* Cd2Be4Se3Te3 (P3m1): GGA-PBEsol ΔHf -0.42 eV per atom
* h-boron nitride (P6_3/mmc), under biaxial strain of -4.5% in the (0001) plane: GW (G0W0@PBEsol) calculated smallest direct gap 5.589 eV; vs lab value: BN (hexagonal (layered), P63/mmc): smallest direct gap = 6.42 eV (film, 300 K, photocurrent excitation spectroscopy)
* rhombohedral C4 Ge3 Si3 (R3m), under an applied pressure of 1 GPa: r2SCAN+rVV10 lattice parameter along the a axis 2.906 Å, lattice constant c 53.06 Å, crystal density 4.496 g/cm3, nearest-neighbor distance averaged over all atoms 1.971 Å, d_min(C–first shell) 1.749 Å, maximum first-shell C–neighbour separation r_max 1.975 Å
* rhombohedral Al2 Li1 Nb1 O6 (R3): MACE-MPA-0 (machine-learned potential) lowest optical phonon frequency at Γ (imaginary shown as negative) 202.7 cm⁻¹